At the GGA-PBEsol level, Pb2HfO4 (space group P42/mbc) (on the lattice of Sn2HfO4) shows a mean electronic relative permittivity of 5.433, a long-wavelength refractive index (mean over directions) of 2.331 and a birefringence (extraordinary less ordinary index) of 0.032.
At the r2SCAN meta-GGA level, the titanium iron cobalt silicide TiFeCoSi (space group F-43m) shows a net magnetic moment of 0.25 μB/atom. As measured, it has a saturation moment per atom of 0.3108 μB (magnetometry).
According to r2SCAN meta-GGA, B19 WIr (-0.8% equibiaxial strain in (001)) has a lowest optical phonon at the zone centre (negative if imaginary) of 99.20 cm⁻¹.
At the r²SCAN+D3(BJ)-ATM level, Li2ZnGeS4 (space group I-42m) shows a volume of 19.4 Å³/atom. When Li2ZnGeS4 (Pc) is measured, the volume is 19.84 Å³/atom (296 K, diffraction).
At the DFT-LDA level, SrPb2SnO (space group P4/mmm) (remark: doubtful) shows a density of states within about 0.2 eV of the Fermi level of 0.195 states/eV per atom.
At the r2SCAN meta-GGA level, Sr2Ca2Ru4SiGe3 (space group I4mm) (+2.4% equibiaxial strain in (001)) (remark: without LO-TO splitting) shows a highest zone-center phonon frequency of 345 cm-1.
According to PBEsol+D3(BJ), HInS2 (space group R3m) has a hole mass (harmonic mean over directions) of 0.873 m_e, an elastic constant C11 of 85.89 GPa, an elastic constant C12 of 37.25 GPa, an elastic constant C13 of 24.84 GPa and an elastic constant C33 of 100.3 GPa.
At the GGA-PBEsol level, Zr2InAs (space group R3m) shows a computed band gap of 0.00 eV.